DFT results

## Pb2STe [C2]
DFT-PBEsol results
calculated bandgap energy: 0.26 eV

## YScTi2O6 [P2_1/c, No. 14]
DFT-PBEsol results
DOS near EF (about ±0.4 eV): 0.430 states/eV per atom
spin polarization near the Fermi level: 65.68 %
maximum spin magnetic moment on a single atom: 0.766 Bohr magnetons

## Sn2GeC7 [Imm2, No. 44]
TPSS results
remark: doubtful: it includes the strain energy of another functional's geometry
E_f: 0.96 eV/atom

## LiFeP [P4/nmm, No. 129], +1.5% uniaxial strain along [001]
DFT (r2SCAN) results
unit cell dimension a: 3.663 angstrom
c lattice constant: 5.930 angstrom
mass per unit volume: 3.914 g/cm^3
average nearest-neighbour interatomic distance: 2.352 angstrom
shortest center-to-vertex distance in the Li coordination polyhedron: 2.677 angstrom
d_max from Li to its first coordination shell: 2.751 angstrom
measured: unstrained LiFeP (P4/nmm): a = 3.696 Å (single crystal)

## In4AlGaSb6 [P3m1, No. 156], -0.8% biaxial strain in the (0001) plane
PET-MAD-S 1.6 (machine-learned potential) results
elastic strain energy: 1.253 meV atom⁻¹
average in-plane normal stress (+ tensile, − compressive): -0.760 GPa

## cubic perovskite lead titanate
r2SCAN+rVV10 results
volume per atom: 12.1 A^3/atom
measured: PbTiO3 (P4mm): volume 12.66 Å³/atom (90 K, diffraction)

## Ag5CuGe2 [Pmm2]
DFT-PBE results
DOS near EF (about ±0.2 eV): 0.263 states/eV per atom

## InGa2AlP4 [Amm2, No. 38], -1% biaxial strain in the (100) plane
DFT-PBEsol results
low-frequency dielectric constant: 12.5

## LaPd2Ge2 [I4/mmm, No. 139], -4.5% uniaxial strain along [001], other dimensions held
DFT (r2SCAN) results
DOS near EF (about ±0.2 eV): 0.445 states/eV per atom
elastic strain energy: 23.41 meV atom⁻¹
uniaxial normal stress (compression negative): -8.745 GPa

## InAsS4, freestanding sheet, +2% biaxial strain in its plane
DFT-PBEsol results
remark: doubtful: the average over energy may be far from the value at the Fermi level itself, and can even change the other way
DOS near EF (about ±0.2 eV): 0.425 states/eV per atom

## ReO3-type tungsten trioxide, -3% uniaxial strain along [110], other dimensions held
DFT (r2SCAN) results
elastic strain energy: 18.11 meV atom⁻¹
uniaxial normal stress (compression negative): -13.84 GPa

## RuIn3 [P42/mnm], -3% uniaxial strain along [001]
DFT-PBEsol results
elastic strain energy: 4.868 meV atom⁻¹
uniaxial normal stress (compression negative): -2.253 GPa

## Ga2Al2P3As [Cm, No. 8]
DFT (LDA) results
remark: doubtful: it includes the strain energy of another functional's geometry
E_f: -0.44 eV/atom

## Ge4Si3C [P3m1, No. 156]
DFT (LDA) results
DOS near EF (about ±0.2 eV): 0.109 states/eV per atom

## ZrWSiN [R3m, No. 160], at 15 GPa
PET-MAD-S 1.6 (machine-learned potential) results
remark: doubtful: it relaxed to a cell whose proportions differ from the given one's by over 8%
volume per atom: 13.0 A^3/atom

## Sr2HfPbO6 [I4/m, No. 87]
DFT (LDA) results
remark: doubtful: it includes the strain energy of another functional's geometry
E_f: -2.95 eV/atom